Compound  Space group  System  Functional  Remark  Result  expt.
Al8P7As  Amm2  neutral Al vacancy (site 5 of 6), 32-atom cell  DFT-LDA  doubtful: the cell, or its vacuum, may be too small for this result  calculated maximum bandgap in the neighbourhood of the Fermi energy 0.840 eV  -
cubic indium nitride  -  nickel replacing indium, 3.7% Ni  HISS  -  calculated maximum bandgap in the neighbourhood of the Fermi energy 1.362 eV; calculated electronic gap between occupied and empty levels 1.362 eV; total magnetization of the cell 3 μB; largest local spin magnetic moment μ<sub>spin</sub> 1.970 μB  undoped InN (zincblende, F-43m): band gap = 0.61 eV (direct)
SrAsH  P21/m  -  mBEEF  -  calculated maximum bandgap in the neighbourhood of the Fermi energy 1.212 eV; calculated electronic gap between occupied and empty levels 1.212 eV  -
triclinic InGa<sub>2</sub>AlP<sub>4</sub>  P1, triclinic  neutral indium-on-aluminum antisite defect, 48-atom cell  DD-r2SCANH  -  calculated maximum bandgap in the neighbourhood of the Fermi energy 2.168 eV; calculated electronic gap between occupied and empty levels 2.168 eV  -
monoclinic WMo<sub>3</sub>S<sub>3</sub>Te<sub>5</sub>  Pm, monoclinic  -  rVV10  -  calculated maximum bandgap in the neighbourhood of the Fermi energy 0.621 eV; calculated electronic gap between occupied and empty levels 0.621 eV  -
monoclinic CdHg<sub>2</sub>Se<sub>3</sub>  Cc, monoclinic  gallium replacing mercury (site 2 of 2), 1 in 12  HSE06 hybrid DFT  -  calculated maximum bandgap in the neighbourhood of the Fermi energy 0.314 eV; calculated electronic gap between occupied and empty levels 0.000 eV  -
monoclinic Ag<sub>2</sub>In<sub>2</sub>GeSe<sub>6</sub>  Cc, monoclinic  -  DFT-LDA  -  calculated maximum bandgap in the neighbourhood of the Fermi energy 0.232 eV; calculated electronic gap between occupied and empty levels 0.232 eV  band gap = 1.55 eV (300 K, optical absorption edge)
vacancy-ordered double perovskite Rb2TeI6  P4/mnc  neutral I vacancy (3-fold site), 36-atom cell  DD-RSH-CAM  -  calculated maximum bandgap in the neighbourhood of the Fermi energy 2.067 eV; calculated electronic gap between occupied and empty levels 2.067 eV; total magnetization of the cell 1 μB; largest local spin magnetic moment μ<sub>spin</sub> 0.446 μB  undoped Rb2TeI6 (P4/mnc): optical gap = 1.46 eV (300 K, diffuse reflectance)
monoclinic SiO<sub>2</sub> (silica)  Cc, monoclinic  -  HSE06 hybrid DFT  -  calculated maximum bandgap in the neighbourhood of the Fermi energy 7.404 eV; calculated electronic gap between occupied and empty levels 7.404 eV  SiO2 (quartz, P3121): band gap = 9.0 eV (approximate)
tetragonal Al<sub>3</sub>P<sub>2</sub>As  P-4m2, tetragonal  neutral aluminum monovacancy (site 4 of 4), 48-atom cell  r2SCAN meta-GGA  doubtful  calculated maximum bandgap in the neighbourhood of the Fermi energy 0.798 eV  -
trigonal RbMgRhCl<sub>6</sub>  P312, trigonal  fluorine replacing chlorine, 1 in 18  HSE06 hybrid DFT  -  calculated maximum bandgap in the neighbourhood of the Fermi energy 3.621 eV; calculated electronic gap between occupied and empty levels 3.621 eV  -
tetragonal AgCd<sub>2</sub>TlS<sub>4</sub>  I-42m, tetragonal  chlorine replacing sulfur, 1 in 16  DFT (PBEsol)  -  calculated maximum bandgap in the neighbourhood of the Fermi energy 0.475 eV; calculated electronic gap between occupied and empty levels 0.000 eV  -
alpha-zinc orthovanadate  -  germanium replacing zinc (site 1 of 2), 1 in 6  r2SCAN meta-GGA  -  calculated maximum bandgap in the neighbourhood of the Fermi energy 1.449 eV; calculated electronic gap between occupied and empty levels 1.398 eV  undoped Zn3V2O8 (Cmce): band gap = 2.96 eV (powder, UV-vis absorption edge with integrating sphere)
rhombohedral FrOsF<sub>6</sub>  R-3, rhombohedral  neutral fluorine monovacancy, 24-atom cell  BEEF-vdW  -  calculated maximum bandgap in the neighbourhood of the Fermi energy 0.657 eV; calculated electronic gap between occupied and empty levels 0.657 eV  -
Ba2NH  P-3m1  -  AM05  -  calculated maximum bandgap in the neighbourhood of the Fermi energy 1.536 eV; calculated electronic gap between occupied and empty levels 1.536 eV  -
orthorhombic Mg<sub>2</sub>Pb<sub>4</sub>S<sub>5</sub>Se  Pmm2, orthorhombic  fluorine replacing sulfur (site 3 of 5), 1 in 20  HSE06 hybrid DFT  -  calculated maximum bandgap in the neighbourhood of the Fermi energy 1.024 eV; calculated electronic gap between occupied and empty levels 0.000 eV  -
SbBO<sub>3</sub>  -  2D sheet  HSE06 hybrid DFT  -  calculated maximum bandgap in the neighbourhood of the Fermi energy 5.047 eV; calculated electronic gap between occupied and empty levels 5.047 eV  -
La2FeAlO6  I4/m  neutral Al vacancy, 40-atom cell  r2SCAN meta-GGA  not the ground state; doubtful  calculated maximum bandgap in the neighbourhood of the Fermi energy 0.445 eV  -
monoclinic Sc<sub>3</sub>In<sub>2</sub>AlN<sub>6</sub>  P2/m, monoclinic  carbon replacing nitrogen (next to 4 In and 2 Sc), 16.7% C  HSE06 hybrid DFT  doubtful  calculated maximum bandgap in the neighbourhood of the Fermi energy 0.466 eV  -
monoclinic Mg<sub>2</sub>SnZnO<sub>4</sub>  Pm, monoclinic  aluminum replacing tin, 1 in 4  DFT-LDA  -  calculated maximum bandgap in the neighbourhood of the Fermi energy 1.795 eV; calculated electronic gap between occupied and empty levels 0.000 eV  -
MgSiO3 post-perovskite  Cmcm  Cr substituting for Si, 25% Cr  r2SCAN+SOC  doubtful  calculated maximum bandgap in the neighbourhood of the Fermi energy 1.429 eV  undoped MgSiO3 (enstatite, Pbca): band gap = 8.8 eV (300 K, normal-incidence specular reflectance)
monoclinic Pb3 S1 Se1 Te1  C2/m, monoclinic  chlorine at the sulfur position (ClS), 1 in 6  LAK  -  calculated maximum bandgap in the neighbourhood of the Fermi energy 0.884 eV; calculated electronic gap between occupied and empty levels 0.000 eV  -
monoclinic silver carbonate  -  cobalt replacing carbon, 1 in 6  r2SCAN meta-GGA  doubtful: the moment doesn't fit the electron count, so bands are partly filled on this k-mesh  calculated maximum bandgap in the neighbourhood of the Fermi energy 0.755 eV; calculated electronic gap between occupied and empty levels 0.000 eV  undoped Ag2CO3 (monoclinic, P21/m): band gap = 2.5 eV
monoclinic Na<sub>3</sub>ScF<sub>6</sub> (sodium hexafluoroscandate)  P2<sub>1</sub>/c, monoclinic  -  HSE06 hybrid DFT  -  calculated maximum bandgap in the neighbourhood of the Fermi energy 9.146 eV; calculated electronic gap between occupied and empty levels 9.146 eV  -
InAl3PAs3  Pm  -  r2SCAN meta-GGA  -  calculated maximum bandgap in the neighbourhood of the Fermi energy 1.736 eV; calculated electronic gap between occupied and empty levels 1.736 eV  -
LaTiNbO6  C2  S substituting for O (site 2 of 6), 1 in 24  DFT (PBEsol)  doubtful: the cells may differ in a second way, such as a distortion that only some of them made, so their differences needn't come from the stated change  calculated maximum bandgap in the neighbourhood of the Fermi energy 2.356 eV; calculated electronic gap between occupied and empty levels 2.356 eV  -
GeSi2C3  Cm  neutral Ge-on-C antisite (site 1 of 3), 54-atom cell  EV93  -  calculated maximum bandgap in the neighbourhood of the Fermi energy 0.453 eV; calculated electronic gap between occupied and empty levels 0.453 eV  -
monoclinic LiLa<sub>2</sub>RuO<sub>6</sub>  P2<sub>1</sub>/c, monoclinic  -  r2SCAN meta-GGA  not the ground state  calculated maximum bandgap in the neighbourhood of the Fermi energy 1.001 eV; calculated electronic gap between occupied and empty levels 1.001 eV  -
tetragonal TaNO  I4<sub>1</sub>md, tetragonal  -  GW (G₀W₀@r2SCAN)  -  calculated maximum bandgap in the neighbourhood of the Fermi energy 2.448 eV; calculated electronic gap between occupied and empty levels 2.448 eV  TaNO (P21/c): band gap = 2.5 eV
zircon scandium vanadate  -  iridium replacing scandium, 1 in 6  DFT (PBEsol)  -  calculated maximum bandgap in the neighbourhood of the Fermi energy 1.136 eV; calculated electronic gap between occupied and empty levels 1.136 eV  undoped ScVO4 (I41/amd): optical gap = 3.49 eV (77 K, lowest band of the luminescence excitation spectrum)
YScIn2N4  P2/m  neutral In vacancy (site 1 of 2), 32-atom cell  HSEsol  -  calculated maximum bandgap in the neighbourhood of the Fermi energy 1.749 eV; calculated electronic gap between occupied and empty levels 0.000 eV; total magnetization of the cell 3 μB; largest local spin magnetic moment μ<sub>spin</sub> 0.447 μB  -
Al6As5Sb  Pmm2  neutral As-on-Sb antisite, 48-atom cell  r2SCAN+rVV10  -  calculated maximum bandgap in the neighbourhood of the Fermi energy 1.337 eV; calculated electronic gap between occupied and empty levels 1.337 eV  -